According to r²SCAN, TiGe (titanium germanide) (F-43m, #216) (remark: doubtful: the cell is unstable against strain in DFT) has an elastic stiffness constant C11 of 58.15 GPa, an elastic stiffness constant C12 of 70.54 GPa and an elastic stiffness constant C44 of -4.96 GPa.
At the r2SCAN+D3(BJ) level, 3R-tungsten(IV) sulfide ((0001)-plane biaxial strain: -2.25%, cell clamped out of plane) (remark: without LO-TO splitting) shows a highest phonon wavenumber at q = 0 (without LO–TO splitting) of 451 cm-1. Experiment gives WS2 (P63/mmc) a highest zone-centre phonon of 438 cm⁻¹ (at 300 K, by infrared reflectance, on a pressed pellet).
According to PBEsol, Pb2HfSnO6 (lead hafnium tin oxide) (P4/mmm, #123) (remark: doubtful) has a hole effective mass (harmonic mean over directions) of 1.751 mₑ.
According to PBEsol, HfZr2Nb2N5 (hafnium zirconium niobium nitride) (I4mm, #107) (under 10 GPa) has a lattice parameter a of 3.126 Å, a c of 22.16 Å, a density of 9.456 g/cm3, a nearest-neighbor distance averaged over all atoms of 2.194 Å, a shortest bond length from Nb to its first coordination sphere of 2.211 Å and a longest Nb–neighbour distance in the first coordination sphere of 2.240 Å.